Simulation summary

Cs2Os4O11N (P1), short dopant–dopant distance by r²SCAN => DOS near EF (about ±0.4 eV) 0.497 states/eV per atom, pair interaction energy (negative = attractive) 0.265 eV
ZrTiSi4 (C2/m), (001)-oriented surface, 7.2-Å-thick slab by PET-OMat-S (machine-learned potential) => surface energy 1.56 J/m2
SnSi3Ge4 (Cm), neutral Ge vacancy (site 6 of 8), 48-atom cell by GGA-PBE (remark: doubtful: the moment doesn't fit the electron count, so bands are partly filled on this k-mesh) => net spin magnetic moment per cell 1.006 μB, largest local magnetic moment (spin contribution) 0.067 μB
Mg4ZnO5 (R-3m), neutral O vacancy (site 2 of 3), 40-atom cell, from the pure elements by LDA (remark: doubtful: it includes the strain energy of another functional's geometry) => ΔEf 7.45 eV
MgCdZn2S4 (P3m1) by PBE0@PBE => calculated largest eigenvalue gap in the neighborhood of the Fermi level 3.440 eV, calculated E_LUMO − E_HOMO 3.440 eV
tetragonal γ-lithium aluminium oxide, (001)-oriented surface, 9.4-Å-thick slab by GGA-PBE => CBM depth below vacuum 2.50 eV
Cs2SnBr3I3 (Fmm2), Se substitutional on Br (site 2 of 2), substitution level 1/12 by GGA-PBE => length of lattice vector a 11.56 Å, unit-cell parameter b 11.92 Å, c 11.68 Å, avg. dopant–NN distance 2.563 Å, ΔV_atom/V_atom 0.572 %
L21 LuAu2In by r²SCAN => DOS near EF (about ±0.4 eV) 0.354 states/eV per atom
Cu6In3Al2GaO12 (P-31m) by MACE-MPA-0 (machine-learned potential) => heat of formation -1.54 eV per atom
RuFe2Ni (P4/mmm), (110)-oriented surface, 8.4-Å-thick slab by GGA-PBEsol => DOS near EF (about ±0.2 eV) 1.407 states/eV per atom, spin polarization ratio near the Fermi energy 0.07 %, largest local magnetic moment (spin contribution) 3.055 μB
SnGeSi6 (P-42m), Sb substituting for Ge, 1 in 4 by PET-MAD-S 1.6 (machine-learned potential) => substitution energy 0.57 eV
AgInSn (P3m1), (11-20)-oriented surface, 8.5-Å-thick slab by GGA-PBEsol => E_vac − EF 4.09 eV
BaAg2SnS4 (I222) by GGA-PBEsol => V/N 24.2 Å³ per atom [experiment: volume = 24.78 Å³/atom (diffraction)]
cubic zirconium(III) nitride by r²SCAN => bulk modulus B 264 GPa [experiment: bulk modulus = 216 GPa (single crystal, from measured single-crystal elastic constants)]
HfVSe4 (P21/c), (001)-oriented surface, 11.9-Å-thick slab by GGA-PBEsol => DOS near EF (about ±0.2 eV) 0.446 states/eV per atom, spin polarization ratio near the Fermi energy 85.89 %, largest local magnetic moment (spin contribution) 1.337 μB
InAlO3 (R32) by r2SCAN+D3(BJ) => calculated band-gap energy 3.32 eV